Computed values

Formula	Space group	System	Functional	Atomic volume [Å3/atom]	measured
SnCdO<sub>2</sub>	Imma	-	PBE+D3(BJ)	17	-
SiTiN<sub>2</sub>	R-3m	at 15 GPa	PET-OMAD-S (machine-learned potential)	8	-
TaSi<sub>4</sub>C<sub>5</sub>	R3m	-	PET-OMat-S (machine-learned potential)	11	-
Ni<sub>2</sub>FeMn	Pmmm	-	PBE	12	-
SnC<sub>2</sub>O<sub>6</sub>	C222	-	PBEsol	12	-
face-centered cubic copper	-	-	PBEsol	11	volume = 11.83 Å³/atom (diffraction)
LiPtAl2	Fm-3m	-	PET-OMAD-S (machine-learned potential)	14	volume = 13.44 Å³/atom (diffraction)
ruthenium dioxide (RuO<sub>2</sub>)	Pa-3	at 3 GPa	GFN1-xTB (tight binding)	10	RuO2 (P42/mnm) at ambient pressure: volume = 10.46 Å³/atom (diffraction)
CoFeSi<sub>4</sub>	R-3m	at 5 GPa	optB88-vdW	13	-
Sc2PbZrO6	Pmn21	+4.5% uniaxial strain along [100]	MACE-MPA-0 (machine-learned potential)	13	-
RuCoNi2Si8	P4mm	-	PET-OMat-S (machine-learned potential)	14	-
TiHfMg<sub>2</sub>O<sub>6</sub>	Fm-3m	-	PBEsol	12	-
InNa	Pm-3m	-	PBE	27	InNa (Fd-3m): volume = 24.63 Å³/atom (diffraction)
Zn<sub>9</sub>Co<sub>2</sub>K	P6/mmm	-	MACE-MPA-0 (machine-learned potential)	18	-
TiNi2Al	Fm-3m	-	LDA	12	-
GeSb<sub>2</sub>Se<sub>4</sub>	I-4m2	-	PBEsol	25	-